{"formula": "TaMo3Se8", "sg": "P-6m2", "case": "neutral Se-site vacancy (VSe) (site 3 of 4), vs. pure elements, 36 atoms/cell", "xc": "PET-OMat-S (machine-learned potential)", "remark": "doubtful: it includes the strain energy of another functional's geometry", "formation energy E_f [eV]": 2.81}
{"formula": "SrCl2", "sg": "Pnnm", "case": "(100) face, slab thickness = 6.6 Å", "xc": "r²SCAN", "ionization energy [eV]": 7.78}
{"formula": "CuPt-ordered In0.5Ga0.5P", "sg": "R3m", "case": "(11-20) face, slab thickness = 6.0 Å", "xc": "GGA-PBEsol", "EA [eV]": 4.86}
{"formula": "tetragonal SrHfO3", "sg": "I4/mcm", "case": "Ca at the Sr position (CaSr), 1/6 substitution", "xc": "HSE06", "computed widest band gap in the vicinity of the Fermi level [eV]": 5.751, "computed energy separation between the highest filled and lowest empty states [eV]": 5.751, "observed": "undoped SrHfO3 (cubic perovskite, Pm-3m): band gap 6.1 eV"}
{"formula": "MgZnSe2", "sg": "P3m1", "case": "P substituting for Se (site 2 of 6), 1 in 18", "xc": "PET-OMat-S (machine-learned potential)", "substitutional energy [eV]": 2.48}
{"formula": "hexagonal close-packed Pd", "xc": "GGA-PBE", "volume [Å³/atom]": 15.4, "observed": "Pd (Fm-3m): volume 14.75 Å³/atom (diffraction)"}
{"formula": "Na3HF2", "sg": "C2/m", "case": "(001) surface, 12.7 Å film", "xc": "GGA-PBEsol", "EA [eV]": 0.70}
{"formula": "argutite (GeO2)", "case": "(101) face, slab thickness = 4.8 Å", "xc": "GGA-PBEsol", "EA [eV]": 4.74}
{"formula": "InSbSe2Te", "case": "Sn at the Sb position (SnSb) in a sheet, 25% Sn doping", "xc": "LDA", "remark": "doubtful", "total magnetic moment per cell [μB]": 0.000, "maximum local spin moment [μB]": 0.000}
{"formula": "ordered NiHf0.5Ti0.5O3", "sg": "R3", "xc": "r2SCAN0", "net magnetic moment μ [Bohr magnetons per atom]": 0.40}
{"formula": "TaS2", "case": "neutral S-site vacancy (VS) in a sheet, 36-atom simulation cell, biaxially strained in-plane by +4%", "xc": "WC", "remark": "doubtful", "total magnetic moment per cell [μB]": 0.029}
{"formula": "ordered Ta0.8Nb0.2C", "sg": "C2/m", "case": "(100) face, slab thickness = 18.3 Å", "xc": "r²SCAN", "density of states N(E) averaged over approximately E_F ± 0.2 eV [states/eV per atom]": 0.275}